Calculated properties

tetragonal Cu2Ni5Cr (No. 139)
functional: BEEF-vdW
remark: doubtful
formation energy: 0.01 eV per atom

tetragonal In3HgSr (No. 107), at the lattice parameters of SrCuIn3
functional: TM
density of states within about 0.2 eV of the Fermi level: 0.269 states/eV per atom

wurtzite BeO (P63mc), -3.6% uniaxial strain along [1-100]
functional: r²SCAN+rVV10
volume: 6.7 Å³ per atom
experimental value: unstrained BeO (P63mc): volume 6.90 Å³/atom (diffraction)

orthorhombic C2N2S2Se (No. 62), at 1 GPa
functional: rVV10
mean electron effective mass: 0.72 electron masses

Bi2S3 (P-421c)
functional: sX-LDA
onset of strong absorption (10 per μm): 2.189 eV
reflectance at 589 nm: 37.50 %
refractive index at 589 nm: 4.140
extinction coefficient at 589 nm: 0.276
refractive index at 193 nm: 1.069
extinction coefficient at 193 nm: 1.894

monoclinic Ba2SiTeSe3 (No. 11)
functional: GLLB-SC
remark: doubtful
hole mass (harmonic mean over directions): 0.809 m_e

Ni2CoAl3 (P4/mmm)
functional: r²SCAN
density of states within about 0.2 eV of the Fermi level: 0.452 states/eV per atom

orthorhombic InMgRbTe2 (No. 67)
functional: AM05
density of states within about 0.2 eV of the Fermi level: 0.173 states/eV per atom